Simulation summary

Q: What does CHGNet 0.3.0 (machine-learned potential) give for keatite (SiO2) (P43212) (+1.5% [001] uniaxial strain)?
A: The volume is 14.8 Å³/atom.
Experimentally, unstrained SiO2 (P41212) has a volume of 13.34 Å³/atom (diffraction).

Q: What does r²SCAN give for V7NbB8 (C2) (under biaxial strain of +3% in the (001) plane)?
A: The volume is 9.8 Å³/atom.

Q: What does r2SCAN+D3(BJ) give for SiSe2 (P-3m1)?
A: The volume is 21.5 Å³/atom.
Measurements on SiSe2 (Ibam) find a volume of 28.28 Å³/atom (diffraction).

Q: What does PBEsol give for CdZnSr4 (P4/nmm)?
A: The volume is 36.7 Å³/atom.